Computed values

Task: estimate the bond-order (force field) result for ZnCdTe2 [P3m1].
Answer: atomic volume 30.7 Å³ per atom

Q: What does PBE give for TiVO4 [#7] ([001] axis strained uniaxially by +0.5%)?
A: The calculated E_gap is 0.00 eV.

Q: What does PBEsol give for ordered AlP0.25Sb0.25As0.5 [#82]?
A: The length of lattice vector a is 5.749 angstrom, the unit-cell parameter c is 11.47 angstrom, the crystallographic density Dx is 3.594 g/cm3, the nearest-neighbor distance averaged over all atoms is 2.446 angstrom, the smallest first-neighbour distance of arsenic is 2.453 angstrom and the longest As–neighbour distance in the first coordination sphere is 2.488 angstrom.

Task: estimate the GW (G0W0 from PBE) result for InSbSe2Te [#160] (lattice parameters set to BiSbSe2Te values).
Answer: calculated lowest direct band-gap energy E_dir 1.167 eV

Q: What does MS2 give for Ba2LaFeO6 [#225]?
A: The magnetic moment is 0.30 μ_B/atom.

Q: What does PBE give for NiAs-type MnSe (+2% biaxial (0001) strain at constant perpendicular cell length)?
A: The lowest Γ-point phonon frequency excluding acoustic modes (imaginary reported as negative) is 69.56 cm-1.

Q: What does PBE give for ordered Sn0.3Si0.7 [#160] (remark: doubtful: it includes the strain energy of another functional's geometry)?
A: The formation energy per atom is 0.17 eV per atom.

Task: estimate the PBE result for MgCdSn2O6 [R3] (+2% biaxial strain in the (0001) plane).
Answer: out-of-plane strain normal to (0001) -1.590 %

Q: What does PBEsol give for rhombohedral Th2Co17 ([11-20] axis strained uniaxially by +3%)?
A: The atomic volume is 12.5 Å³ per atom.

Experimentally, In2O3 (R-3c) has a volume of 12.61 Å³/atom (diffraction).
Task: estimate the PBEsol result for corundum-type In2O3.
Answer: atomic volume 12.8 Å³ per atom

As measured, Al2SiO5 (P-1) has a formation enthalpy of -2591.7 kJ/mol, or -3.3577 eV/atom (kyanite, 298.15 K).
Q: What does PBE give for kyanite (Al2SiO5) (remark: doubtful: it includes the strain energy of another functional's geometry)?
A: The formation energy per atom is -2.84 eV per atom.

Task: estimate the PBEsol result for ordered Ta0.8Nb0.2C [#187] (lattice parameters set to Ta4NbN5 values).
Answer: bulk elastic modulus 386 GPa

Q: What does PBE give for TiSiO4 [#216] (remark: doubtful)?
A: The hole effective mass (harmonic mean over directions) is 1.674 m_0.

Task: estimate the GFN1-xTB (tight binding) result for hexagonal-diamond Ge [P63/mmc] (-3% biaxial strain in the (0001) plane, other dimensions held).
Answer: strain energy 25.71 meV atom⁻¹ and mean in-plane stress σ∥ (positive = tensile) -6.061 GPa

Task: estimate the PET-OMAD-S (machine-learned potential) result for Na2La2Zr3O10 [#139] (external pressure of 2 GPa).
Answer: atomic volume 14.4 Å³ per atom

Q: What does PET-OMat-S (machine-learned potential) give for Mo3Ru6Co [#156] (remark: without LO-TO splitting)?
A: The top zone-centre optical mode is 246 cm-1.

Q: What does CHGNet 0.3.0+D3(BJ) (machine-learned potential) give for vacancy-ordered double perovskite Rb2SnBr6 (under biaxial strain of -0.75% in the (001) plane)?
A: The strain energy is 0.142 meV atom⁻¹ and the mean in-plane stress σ∥ (positive = tensile) is -0.093 GPa.

Task: estimate the PET-OMat-S (machine-learned potential) result for Al2Cu [#164] (under biaxial strain of +4.5% in the (11-20) plane).
Answer: lowest Γ-point phonon frequency excluding acoustic modes (imaginary reported as negative) 125.6 cm-1

Q: What does PBE+D2 give for RhCu [#51] ([010] axis strained uniaxially by +2.4%)?
A: The N(E) within ~0.2 eV of EF is 1.463 states/eV per atom, the average band velocity magnitude at EF is 2.322 10⁵ m/s, the spin polarization near EF is -8.19 % and the maximum site-projected spin moment is 0.502 μB.

Q: What does PBE0 give for ordered Sc0.625Al0.375N [#187] (P-6m2 chemical order, 75% hetero-pairs)?
A: The calculated E_gap is 3.21 eV.

Task: estimate the revPBE result for chalcopyrite ZnSnAs2 (external pressure of 6 GPa).
Answer: lowest Γ-point phonon frequency excluding acoustic modes (imaginary reported as negative) 38.05 cm-1

Q: What does HSE06@PBE give for ordered Zr0.75Hf0.25O2 [#25] ([001] axis strained uniaxially by +2%)?
A: The calculated lowest direct band-gap energy E_dir is 6.310 eV.

Task: estimate the PBE result for Na2SrSnO4 [P-6m2] (-1.6% uniaxial strain along [0001]).
Answer: length of lattice vector a 4.051 angstrom, unit-cell parameter c 9.221 angstrom, crystallographic density Dx 4.009 g/cm3, nearest-neighbor distance averaged over all atoms 2.175 angstrom, smallest first-neighbour distance of tin 1.947 angstrom and longest Sn–neighbour distance in the first coordination sphere 1.947 angstrom

Q: What does RPBE give for TiNbAlC [#187] ([0001] axis strained uniaxially by +3%)?
A: The N(E) within ~0.2 eV of EF is 0.345 states/eV per atom.